Computed values

[DFT-r2SCAN] GaNb(PO4)2(SO4) [Cc, #9]: energy above hull (E_hull) = 23 meV/atom, E_coh = 5.35 eV per atom, density ρ = 3.23 g/cm3
[DFT-r2SCAN] ZrTaCo2 [P21/m, #11]: V/N = 15.2 Å3/atom
[DFT-r2SCAN] LiLaCe2N4 [Cmcm]: average Li Bader charge = 0.84 e, average La Bader charge = 1.88 e, average Ce Bader charge = 1.98 e, average N Bader charge = -1.67 e
[DFT-r2SCAN] LaPd2Al2 [I4/mmm, #139]: number of electrons in occupied 5d states per La atom = 2.0, band center ε_5d − EF of occupied La states = -2.29 eV, number of electrons in occupied 4f states per La atom = 0.2, band center ε_4f − EF of occupied La states = -1.80 eV, number of electrons in occupied 4d states per Pd atom = 9.3, band center ε_4d − EF of occupied Pd states = -3.72 eV
[DFT-r2SCAN] Ti [Fm-3m]: V/N = 17.5 Å3/atom [lab value: Ti (P63/mmc): volume = 17.64 Å³/atom (diffraction)]
[r²SCAN+rVV10] Rb2PdP2 [Cmcm]: mean Bader basin volume V_Bader of Rb = 28.7 Å3, mean Bader basin volume V_Bader of Pd = 21.4 Å3, mean Bader basin volume V_Bader of P = 31.0 Å3
[DFT-r2SCAN] Cs2Co3S4 [Ibam, #72]: electron effective mass along a = 1.0 m₀, electron m* (∥ b) = 5.1 m₀
[DFT-HSE06] Th3PuN6 [P-1, #2]: calculated band-gap energy = 1.96 eV
[DFT-r2SCAN] Mg2NbPt9 [P4/mmm, #123]: formation enthalpy = -0.69 eV per atom
[DFT-r2SCAN] CoSn2V3(PO4)6 [P1, #1], 119Sn Mössbauer spectrum: average Mössbauer isomer shift (IS) referenced to CaSnO3 or SnO2 = 3.80 mm/s
[DFT-r2SCAN] Ba4Pt2Ag5 [P2/m, #10]: calculated band-gap energy = 0.00 eV
[r²SCAN+rVV10] C10H18AgN3O6 [P-1, #2]: effective mass mn* for electrons 10° away from the c axis = 23 m₀